With r2SCAN+rVV10, we obtain for Mn₂SBr₂ [No. 160] a volume of 22.3 Å³ per atom.
Calculations on Zn₆FeRhO₉ [No. 194] with r2SCAN+U yield a volume of 11.5 Å³ per atom.
With r2SCAN, we obtain for Ti₅SiSb₂ [No. 63] a magnetic moment of 0.00 μB per atom.
With r2SCAN, we obtain for SnSi [F-43m] (no spin) a formation energy of 0.15 eV per atom.
Calculations on U3N5 [P21/c] with r2SCAN yield a volume of 14.3 Å³ per atom.
Calculations on AlTa₃N₆ [No. 206] with r2SCAN+rVV10 yield a magnetic moment of 0.00 μB per atom.
With r2SCAN, we obtain for MgB₁₂H₉ [No. 8] a calculated least direct gap of 3.07 eV.
Calculations on the (10-11) LaCoNiIr₃ surface [No. 187] with r2SCAN yield a surface energy of 2.13 J/m².
Calculations on BeCN₂ [No. 57] with r2SCAN yield a density of 2.19 g/cm³, an energy above competing phases of 5 meV/atom and a cohesive energy of 5.84 eV/atom.
Calculations on CoGaNbO₆ [No. 13] with r2SCAN+U yield a largest atomic moment of 1.05 μB, a magnetisation of 0.00 T and a lead of parallel spins over the best other order of -18 meV per magnetic atom.
With r2SCAN+rVV10, we obtain for In23C40F37 [P-1] a volume of 14.4 Å³ per atom.
Calculations on YZrIrO₆ [No. 14] with HSE06 yield a volume of 11.8 Å³ per atom.
Calculations on BaMoO₃F₂ [No. 2] with HSE06 yield a volume of 16.4 Å³ per atom.
With r2SCAN, we obtain for ReCo₂Pt [No. 119] a density of 16.12 g/cm³, a cohesive energy of 5.61 eV/atom and a states at Fermi level of 0.682 per eV per atom.
With r2SCAN+rVV10, we obtain for FeHfZrS₅ [No. 11] a largest atomic moment of 3.00 μB, a magnetisation of 0.00 T and a lead of parallel spins over the best other order of -335 meV per magnetic atom.
Calculations on FePt₂Cr₂Te₄ [No. 156] with r2SCAN yield a density of 7.90 g/cm³, an energy above competing phases of 152 meV/atom, a cohesive energy of 3.84 eV/atom and a states at Fermi level of 0.28 per eV per atom.
Calculations on the (010) CoAuO₂ surface [No. 65] with r2SCAN yield a work function of 5.16 eV.
With r2SCAN+rVV10, we obtain for RuTa₂O₇ [No. 8] a largest atomic moment of 1.03 μB, a magnetisation of 0.00 T and a size of the spin polarisation at Fermi level of 0.00 %.
Calculations on the (301) TaPtAs surface [No. 62] with PBEsol yield a surface energy of 1.19 J/m².
Calculations on Ti₄Mn₂Ge₅ [No. 72] with r2SCAN yield a formation energy of -0.54 eV per atom.
Calculations on Ga8C [P21/m] with r2SCAN yield a volume of 17.9 Å³ per atom.
With r2SCAN, we obtain for the (201) surface of NaLiRuNbO6 [Pc] (remark: perhaps lowered by a distortion) a surface energy of 1.03 J/m².
Calculations on Ni₄Pd₄Ag [No. 139] with r2SCAN yield a bulk modulus of 179 GPa.
With PBEsol, we obtain for FeB3 [P21/m] a magnetic moment of 0.00 μB per atom.
With r2SCAN, we obtain for Sc₆MnNi [No. 44] a largest atomic moment of 3.90 μB, a magnetisation of 0.00 T, a size of the spin polarisation at Fermi level of 0.00 % and a lead of parallel spins over the best other order of -12 meV per magnetic atom.
Calculations on Nb2Fe [Cmmm] with r2SCAN yield a volume of 15.8 Å³ per atom.
Calculations on Mg₃Ti₃O₈ [No. 12] with r2SCAN+U yield a volume of 10.6 Å³ per atom.
Calculations on Pd5Te3 [P2] with r2SCAN+rVV10 yield a formation energy of -0.35 eV per atom.
Calculations on GaGe₃N₅ [No. 6] with r2SCAN yield a calculated band gap of 1.28 eV.
Calculations on NiHfTe₄ [No. 13] with r2SCAN+rVV10 yield a formation energy of -0.50 eV per atom.
With r2SCAN, we obtain for Ba₂AgC [No. 2] a volume of 35.1 Å³ per atom.
With G0W0 with the Wannier-Mott model (from r2SCAN), we obtain for Ba₂YGaTe₅ [No. 36] (remark: with the binding by the Wannier-Mott model) a calculated optical gap by G0W0 and the Bethe-Salpeter equation of 1.52 eV and an energy of the lowest direct exciton by G0W0 and the Bethe-Salpeter equation of 1.52 eV. Experimentally, it has a band gap of 1.08 eV (powder, diffuse reflectance).